Calculated properties

Al4As3GaSb2 (R3m, no. 160); DFT (LDA); calculated direct band gap: 0.603 eV
InGaTe5 (I-4); DFT (LDA); incompressibility: 25 GPa
YLaPdCu intermetallic (F-43m, no. 216); DFT (PBEsol); volume: 22.1 A^3/atom
Ba2AuAl2 intermetallic (R-3m, no. 166); r²SCAN+SOC; formation energy from the elements: -0.45 eV atom⁻¹
C3Si5 (I-42m, no. 121), +3% uniaxial strain parallel to [001]; Tersoff (force field); volume: 12.7 A^3/atom
ScTa2Ru3 intermetallic (P4/mmm, no. 123), fixed LaTa2Ru3 cell; HISS; calculated band gap: 0.00 eV
Zr3ZnN (zirconium zinc nitride) (Pm-3m, no. 221), fixed Ti3ZnN cell; DFT (LDA); DOS near E_F (about ±0.2 eV): 0.463 states/eV per atom
GeHg2P4Si (I-4, no. 82); DFT (LDA); volume: 20.9 A^3/atom
MgY2Ir2 intermetallic (Immm, no. 71), pressure: 1.5 GPa; DFT (PBEsol); lowest ω_opt(Γ) (< 0 if imaginary): 95.55 1/cm
CaFeOS (P21, no. 4), +2.4% isotropic strain within the (100) plane; HISS; calculated band gap: 3.95 eV; vs expt.: unstrained CaFeOS (polar hexagonal layered, CaZnOS type, P63mc): band gap 1.43 eV (powder, diffuse reflectance UV-visible spectroscopy)
Ba3Sc2S6 (barium scandium sulfide) (I4/mmm, no. 139); DFT (r2SCAN); lowest ω_opt(Γ) (< 0 if imaginary): 44.35 1/cm; direction-averaged optical dielectric constant: 5.224; orientationally averaged refractive index in the long-wavelength limit: 2.285
Ta6CuSn intermetallic (Pm-3, no. 200); PBEsol+SOC (remark: doubtful: the average over energy may be far from the value at the Fermi level itself, and can even change the other way); DOS near E_F (about ±0.2 eV): 1.356 states/eV per atom
Al2AsIn2Sb3 (P-4m2, no. 115); DFT (r2SCAN); unit cell dimension a: 4.419 angstrom; lattice constant c: 12.52 angstrom; D_calc: 4.915 g/cc; mean nearest-neighbour (NN) spacing: 2.674 angstrom
LaAu2Zn3 intermetallic (P6/mmm, no. 191); DFT (r2SCAN); formation energy from the elements: -0.54 eV atom⁻¹
Cd2MgS2Te (P3m1, no. 156), +3% isotropic strain within the (0001) plane; hybrid DFT (HSE06); out-of-plane strain ε_⊥ for the (0001) orientation: -2.235 %
AgRhPdZn (F-43m); hybrid DFT (HSE06); DOS near E_F (about ±0.2 eV): 0.497 states/eV per atom; average Fermi velocity: 3.141 10⁵ m/s; C11: 149.3 GPa; C12: 149.8 GPa; C44: 72.92 GPa
In3AsS2Se4 (Cm), on the lattice of Sb3AsS2Se4; MACE-MPA-0+D3(BJ) (machine-learned potential) (remark: without LO-TO splitting); highest phonon wavenumber at q = 0 (without LO–TO splitting): 261 1/cm
Mg2ScPd2 intermetallic (C2/m, no. 12), +1.6% uniaxial strain parallel to [001]; WC; volume: 17.3 A^3/atom
BBr2Mg2O3Rb (R32, no. 155); PBEsol+U; calculated direct band gap: 4.400 eV
CuAuCdGeS3Te (P1), at 2 GPa; optPBE-vdW (remark: doubtful: the gap is so narrow that the bands may be crossed or inverted); calculated direct band gap: 0.143 eV
La2ZrScGe2 (lanthanum zirconium scandium germanide) (Immm, no. 71), pressure: 8 GPa; DFT (r2SCAN); unit cell dimension a: 4.175 angstrom; unit-cell edge length b: 4.203 angstrom; lattice constant c: 15.87 angstrom; D_calc: 6.668 g/cc; mean nearest-neighbour (NN) spacing: 2.923 angstrom; distance from germanium to the closest atom in its first coordination shell: 2.823 angstrom
MnAu7 intermetallic (I4/mmm, no. 139), fixed MnPt7 cell; DFT (r2SCAN); total magnetic moment per atom: 0.00 Bohr magnetons per atom
FrLi3S2 (P-3m1); r²SCAN+D4+SOC; volume: 32.8 A^3/atom
Cl3Mg3P (Pm-3m, no. 221); DFT (PBEsol); volume: 20.0 A^3/atom